How well do first-principles methods describe C3H6O (P21/c)?

Volume
- calculated, r2SCAN+rVV10: 8.055 Å³/atom
- calculated, r2SCAN+D3(BJ): 8.16 Å³/atom
- calculated, r2SCAN+D4: 8.295 Å³/atom
- calculated, rVV10: 8.144 Å³/atom
- lab: 8.91 Å³/atom (100 K, diffraction)
- lab: 8.06 Å³/atom (293 K, diffraction)
- lab: 8.25 Å³/atom (295 K, diffraction)
- lab: 8.99 Å³/atom (240 K, diffraction)